DFT results

Crystal  Symmetry  System  lab value  Theory  Remark  Result
MnFe2Pt2Pd5  P4mm, no. 99  -0.8% biaxial strain in the (001) plane  -  LDA  -  average DOS within approximately ±0.2 eV of the Fermi level 1.053 states/eV per atom; near-E_F spin polarization -25.35 %; maximum atom-resolved spin moment 3.739 Bohr magnetons
HfCuIn  P-62m  +1% biaxial strain in the (0001) plane  -  r2SCAN  -  average DOS within approximately ±0.2 eV of the Fermi level 0.347 states/eV per atom; energy difference ΔE with respect to the unstrained lattice 2.188 meV per atom; average in-plane stress (σ_xx + σ_yy)/2 (tensile > 0) 1.639 GPa
BeFe2Si  Fm-3m, no. 225  -  -  r2SCAN  -  average DOS within approximately ±0.2 eV of the Fermi level 0.789 states/eV per atom; average electron speed at the Fermi level 3.726 10⁵ m/s; near-E_F spin polarization -73.40 %; maximum atom-resolved spin moment 0.724 Bohr magnetons
Mo2Ni  I4/mcm, no. 140  -1.6% biaxial strain in the (001) plane  -  r2SCAN  -  average DOS within approximately ±0.2 eV of the Fermi level 1.011 states/eV per atom; energy difference ΔE with respect to the unstrained lattice 10.28 meV per atom; average in-plane stress (σ_xx + σ_yy)/2 (tensile > 0) -7.259 GPa
WAu4  I4/m, no. 87  -2% uniaxial strain along [100]  -  PBEsol  doubtful: the average over energy may be far from the value at the Fermi level itself, and can even change the other way  average DOS within approximately ±0.2 eV of the Fermi level 0.943 states/eV per atom
LiYbCu2P2  P-3m1, no. 164  -  -  r2SCAN  doubtful: two programs disagree under PBEsol  average DOS within approximately ±0.2 eV of the Fermi level 1.041 states/eV per atom
ScPt2Ni  I4/mmm  -  -  PBEsol  -  average DOS within approximately ±0.2 eV of the Fermi level 1.124 states/eV per atom; average electron speed at the Fermi level 2.275 10⁵ m/s; near-E_F spin polarization -49.15 %; G_Hill 82.22 GPa; VRH Young's modulus 216.7 GPa; elastic stiffness constant C11 272.9 GPa
LaW2Si2C  P4/mmm, no. 123  -  -  rVV10  -  average DOS within approximately ±0.2 eV of the Fermi level 0.435 states/eV per atom
iron monoboride (FeB)  Cmcm, no. 63  +1.5% uniaxial strain along [010], other dimensions held  unstrained FeB (Pnma): ordered moment 1.1 μB (for Fe, 4 K, magnetisation), magnetic anisotropy constant 0.4 MJ/m³ (an effective constant for the orthorhombic crystal, at room temperature)  LDA  -  average DOS within approximately ±0.2 eV of the Fermi level 0.862 states/eV per atom; average electron speed at the Fermi level 2.371 10⁵ m/s; near-E_F spin polarization -54.90 %; maximum atom-resolved spin moment 1.150 Bohr magnetons; MAE per atom (> 0 for easy axis) 0.029 meV per atom; MCA energy density (+ easy axis, − easy plane) 0.581 MJ/m³
VFeIrNi  Pmmm  -  -  r2SCAN  doubtful  average DOS within approximately ±0.2 eV of the Fermi level 0.484 states/eV per atom; average electron speed at the Fermi level 3.741 10⁵ m/s; near-E_F spin polarization -65.40 %; maximum atom-resolved spin moment 2.795 Bohr magnetons
HfPt2NiGe2  P-4m2, no. 115  -  -  LDA  -  average DOS within approximately ±0.2 eV of the Fermi level 0.564 states/eV per atom
BaPt3Cu2  P6/mmm, no. 191  -2.4% uniaxial strain along [0001]  -  mBEEF  -  average DOS within approximately ±0.2 eV of the Fermi level 0.561 states/eV per atom